Calculated properties

FeReB2 (Amm2, #38)
functional: PBEsol+SOC
magnetization M: 0.39 μ_B/atom

ScMnAu4 (P4/mmm)
functional: v2-sregTM
magnetization M: 0.65 μ_B/atom

CuSeO3 (P-1, #2), cell parameters taken from AgSeO3
functional: r2SCAN+D3(BJ)
remark: doubtful: it relaxed to a cell whose proportions differ from the given one's by over 8%
magnetization M: 0.20 μ_B/atom
experimental value: unstrained CuSeO3 (Pnma): saturation moment per atom 0.16 μB (powder, SQUID magnetometry in 1 T)

BiMn2BaAs (I4mm, #107)
functional: PBEsol
remark: not the ground state
magnetization M: 0.87 μ_B/atom

Mn2Sr2OS2F2 (I4/mmm, #139)
functional: PBEsol
magnetization M: 0.00 μ_B/atom

Al4Fe5Si (P4/mmm, #123), biaxial ε∥ = -3%, (110) plane
functional: TM
magnetization M: 0.24 μ_B/atom

Cu3CrTe2Se2 (Cmm2, #35)
functional: r2SCAN
magnetization M: 0.13 μ_B/atom

Ti2Rh2CoNi3 (Fmmm)
functional: PBEsol
magnetization M: 0.19 μ_B/atom

ScAl2CrN (P4/mmm, #123)
functional: HSE06
remark: doubtful: it relaxed to a cell whose proportions differ from the given one's by over 8%
magnetization M: 0.50 μ_B/atom

γ′-Co4N, +2% strain applied along the [111] axis
functional: WC
magnetization M: 1.24 μ_B/atom

Mn2Fe2N (P4/mmm)
functional: r2SCAN
magnetization M: 2.48 μ_B/atom

InCo7 (Fm-3m, #225), cell parameters taken from Rh7In
functional: LDA (VWN)
magnetization M: 1.44 μ_B/atom

PtNi4 (I4/m)
functional: HSE06
magnetization M: 0.78 μ_B/atom

Pt8Co (I4/mmm, #139)
functional: PBEsol+SOC
magnetization M: 0.42 μ_B/atom

Pt2MnMg (Pmmm, #47), +1.5% strain applied along the [110] axis
functional: r2SCAN
magnetization M: 0.00 μ_B/atom

PdNiPt8 (P4/m, #83), biaxially strained by +1.6% in the (001) plane, cell otherwise fixed
functional: r2SCAN
remark: doubtful: the run may have ended in a false, metastable or unconverged electronic or spin state
magnetization M: 0.32 μ_B/atom

HfMnSb2 (P-3m1, #164)
functional: WC
magnetization M: 0.97 μ_B/atom

Co2NiAl (P4/mmm)
functional: OFR2
magnetization M: 0.74 μ_B/atom

CuMn3 (Pm-3m, #221)
functional: rMS-RPBEl
remark: doubtful: the run may have ended in a false, metastable or unconverged electronic or spin state
magnetization M: 0.55 μ_B/atom

PtZrVS6 (P3m1, #156)
functional: rVV10+SOC
magnetization M: 0.12 μ_B/atom

Ta3TiV2Cu2 (Pmm2)
functional: r2SCAN
magnetization M: 0.20 μ_B/atom

Fr2MoAuI6 (Fm-3m)
functional: PBEsol
magnetization M: 0.30 μ_B/atom

NiCoLaP2 (I-4m2, #119), biaxial ε∥ = -1%, (001) plane
functional: HSE12
remark: doubtful: it relaxed to a cell whose proportions differ from the given one's by over 8%
magnetization M: 0.45 μ_B/atom

FeCaOS (Cmc2_1, #36), cell parameters taken from CaCoOS
functional: r2SCAN+rVV10
magnetization M: 0.00 μ_B/atom